Simulation summary

Ba2O2S2Si (space group P2_1/m) by DFT-PBEsol -> bulk modulus 45 GPa
C3MoTi2 (space group Pnma) by DFT-r2SCAN -> a 6.128 Å, lattice parameter b 4.326 Å, cell parameter along the c axis 9.187 Å
Ag3PS4 (space group Pmn21), Te substituting for S (site 2 of 3), 1 in 16 by DFT-HSE06 -> computed largest Eg near the Fermi energy 1.853 eV, computed energy separation between the highest filled and lowest empty states 1.853 eV [experiment: undoped Ag3PS4 (Pmn21): band gap = 2.43 eV (powder, diffuse reflectance)]
Ga4NP2Sb (space group Pmm2), Se_Sb, 1 in 4 by DFT-HSE06 -> density of states N(E) averaged over approximately EF ± 0.4 eV 0.106 states/eV per atom